DFT-PBE run on MgCd2ZnS2O2 (space group Amm2), (110) surface, 5.2 Å film finished: mean distance to the nearest neighbour = 2.088 Å, distance between the film's outermost nuclei = 4.258 Å, shortest distance between two atoms = 1.883 Å
PET-OMat-S (machine-learned potential) run on SnGe5N8 (space group Pm), neutral Cu interstitial, 28-atom cell, from the pure elements finished: formation energy = 1.50 eV
DFT-PBEsol run on costibite CoSbS (space group Pmn21), neutral Sb-on-Co antisite, 24-atom cell finished: density of states within about 0.4 eV of the Fermi level = 0.352 states/eV per atom
r2SCAN+SOC run on D023 hafnium trialuminide (space group No. 139) finished: density of states within about 0.4 eV of the Fermi level = 0.257 states/eV per atom
DFT-PBE run on SnSiO4 (110) (space group No. 20), 5.1 Å thick film finished: electron affinity = 5.84 eV
DFT-PBEsol run on ZrTe (space group P-6m2) finished: mean Fermi velocity = 2.610 10⁵ m/s
DFT-r2SCAN run on SnSi3O8 (space group C2) finished: shear modulus (Hill average) = 25.23 GPa, Young's modulus (Hill average) = 46.39 GPa
DFT-PBEsol run on hexagonal gadolinium oxide (0001), 11.5 Å thick film (remark: doubtful: it includes the strain energy of another functional's geometry) finished: surface energy = 0.82 J/m²
DFT (LDA) run on FeS (iron(II) sulfide) (space group No. 129), two-dimensional (2D) nanosheet, 3-layer (remark: doubtful) finished: work function = 4.79 eV
DFT-PBEsol run on Fe2As (diiron arsenide) (space group No. 129) finished: volume = 12.3 Å³ per atom [expt.: volume = 13.10 Å³/atom (diffraction)]
DFT-r2SCAN run on InGaN2 (space group No. 156), neutral interstitial hydrogen atom (H_i), supercell size: 36 atoms finished: theoretical widest gap near the Fermi level = 0.607 eV, theoretical gap between filled and empty levels = 0.000 eV [expt.: In0.5Ga0.5N (alloy, wurtzite, P63mc): band gap = 1.75 eV (film, 295 K, optical absorption)]
PBE+U+D3(BJ)-ATM run on SnHf2SiO8 (space group No. 119) (remark: doubtful) finished: hole mass (harmonic mean over directions) = 3.769 m_e
DFT (LDA) run on YLaP2O8 (space group No. 119), germanium dopant on a phosphorus site (GeP) (site 1 of 2), 16.7% Ge substitution (remark: doubtful: the moment doesn't fit the electron count, so bands are partly filled on this k-mesh) finished: net spin moment of the cell = 0.841 μB, largest spin moment on one atom = 0.128 μB
DFT-PBE run on NiCo3B2 (110) (space group No. 42), 3.6 Å thick film finished: work function = 4.55 eV
PBE+D3(BJ) run on Sb2STe2 (space group No. 160), two-dimensional (2D) nanosheet, 2-layer (remark: doubtful) finished: electron affinity = 3.89 eV
DFT-r2SCAN run on tetragonal Zr2Cu finished: theoretical band gap = 0.00 eV [expt.: band gap = 0 eV (a metal, no gap)]